DFT results

vdW-DF-cx predicts that BaMnGe (P4/nmm, tetragonal) (biaxially strained by -2.4% in the (001) plane) has a density of states within about 0.2 eV of the Fermi level of 0.555 states/eV per atom and a largest spin moment on one atom of 3.502 μB. Measurements on unstrained BaMnGe (P4/nmm) find an ordered moment of 3.7 μB (powder, for Mn, neutron diffraction). DFT-PBE predicts that La2RuMnO6 (Fm-3m, cubic) has a density of states within about 0.2 eV of the Fermi level of 0.275 states/eV per atom, a spin polarisation near the Fermi level of -27.33 % and a largest spin moment on one atom of 2.567 μB. DFT (LDA) gives BaZnVO4 (I4mm, tetragonal) (pressurized to 10 GPa) a density of states within about 0.2 eV of the Fermi level of 0.387 states/eV per atom. DFT (LDA) predicts that SiC (Pmma, orthorhombic) has a density of states within about 0.2 eV of the Fermi level of 0.209 states/eV per atom and a mean Fermi velocity of 7.688 10⁵ m/s. PBE+D3(BJ) predicts that BiSbGa2Te6 (Pm) (-0.75% uniaxial strain along [010]) has a density of states within about 0.2 eV of the Fermi level of 0.364 states/eV per atom, an energy relative to the unstrained cell of 0.265 meV/atom and a uniaxial stress, positive in tension of -0.415 GPa. DFT (LDA) predicts that Ta2NbSi6 (C222, orthorhombic) (biaxially strained by +1.5% in the (001) plane) has a density of states within about 0.2 eV of the Fermi level of 0.351 states/eV per atom. PBE+D4 gives a two-dimensional structure of CuGaSSe a density of states within about 0.2 eV of the Fermi level of 0.610 states/eV per atom. DFT-PBEsol gives In2CuP (Cmcm, orthorhombic) (remark: doubtful) a density of states within about 0.2 eV of the Fermi level of 0.294 states/eV per atom. DFT-r2SCAN gives PbNi2O3 (Cmmm) a density of states within about 0.2 eV of the Fermi level of 0.380 states/eV per atom, a spin polarisation near the Fermi level of -31.67 % and a largest spin moment on one atom of 0.612 μB. DFT-PBE gives LaNbS4 (I-4m2, tetragonal) (pressurized to 3 GPa) a density of states within about 0.2 eV of the Fermi level of 0.138 states/eV per atom. DFT-PBE predicts that Ba2FeNbO6 (P4/mmm, tetragonal) (biaxially strained by +1.5% in the (001) plane) has a density of states within about 0.2 eV of the Fermi level of 0.248 states/eV per atom, a spin polarisation near the Fermi level of -48.51 %, a largest spin moment on one atom of 3.607 μB, an energy relative to the unstrained cell of 4.651 meV/atom and a mean in-plane stress, positive in tension of 3.777 GPa. DFT-r2SCAN predicts that D022 NbAl3 (I4/mmm, tetragonal) (+3.6% axial strain along [001] at fixed cross-section) has a density of states within about 0.2 eV of the Fermi level of 0.127 states/eV per atom, an energy relative to the unstrained cell of 17.42 meV/atom and a uniaxial stress, positive in tension of 9.612 GPa. DFT-PBEsol gives siderite (FeCO3) a density of states within about 0.2 eV of the Fermi level of 0.902 states/eV per atom, a spin polarisation near the Fermi level of -100 % and a largest spin moment on one atom of 3.587 μB. In the lab, FeCO3 (R-3c) shows an ordered moment of 5 μB (calcite type, for Fe, neutron diffraction). DFT-PBEsol gives MnCoAl2 (P4/mmm) (+2.4% biaxial strain in the (110) plane) a density of states within about 0.2 eV of the Fermi level of 0.719 states/eV per atom, a mean Fermi velocity of 2.696 10⁵ m/s, a spin polarisation near the Fermi level of -68.60 %, a largest spin moment on one atom of 1.667 μB, an energy relative to the unstrained cell of 11.17 meV/atom and a mean in-plane stress, positive in tension of 5.577 GPa. LDA (VWN) predicts that ZrN (P6_3/mmc, hexagonal) has a density of states within about 0.2 eV of the Fermi level of 0.303 states/eV per atom. DFT (LDA) predicts that Ti2CS2 (I4/mmm, tetragonal) has a density of states within about 0.2 eV of the Fermi level of 0.329 states/eV per atom.